DFT results

formula; symmetry; system; functional; remark; cell volume per atom [Å³/atom]; measured
Sn3BiSbSe6; No. 149; -; r²SCAN-L; -; 29.6; -
BaMg4Ga2Al; No. 123; -; vdW-DF3-opt1; -; 24.5; -
NiAs-type MgSe; P63/mmc; -; PBEsol; -; 20.3; -
Ag3PdNi; P2/m; at 16 GPa; HSE12; doubtful; 14.4; -
B2PSb; R3m; -; MACE-MPA-0+D3(BJ) (machine-learned potential); -; 14.8; -
TiW2Sn; No. 40; -; PBEsol; -; 16.5; -
theta-Al2Cu; No. 140; -; OFR2; -; 14.3; volume 14.96 Å³/atom (diffraction)
Ga6PN3Sb2; No. 8; -; r2SCAN; -; 18.9; -
Be4Si3CN8; C2; -; PBEsol; -; 8.1; -
TiAl2Si; No. 139; -; HSE06; -; 14.8; -
Rb2PdF5; No. 123; pressure: 7.5 GPa; PBEsol; -; 15.5; -
MgLa2Ag; Fm-3m; -; AM05; -; 28.3; -
Al4N2AsSb; Pmm2; -; mBEEF; -; 16.5; -
Al3PAsSb; Cm; -; PBEsol; -; 24.0; -
TiWRuAl3; No. 38; -; PBEsol; -; 14.6; -
Ga7NAs6; No. 146; -; r²SCAN+D3(BJ)-ATM; -; 20.4; -
IrAsO4; No. 109; -; MACE-MPA-0 (machine-learned potential); -; 10.9; -
RhRu; No. 221; -; r2SCAN; -; 14.4; -
Ni4InGe3; No. 229; -; PET-OMat-S (machine-learned potential); -; 13.8; -
Pb3MgSnTe5; No. 160; -; SG4; -; 31.1; -
PdZn3N; No. 221; -; LDA; -; 12.6; -
VWCu2; Cmmm; -; HISS+SOC; -; 13.2; -
Ti2Si3C5; No. 156; -; MACE-MPA-0 (machine-learned potential); -; 11.6; -
TiNbMnRu; No. 35; -; HSE06; -; 14.2; -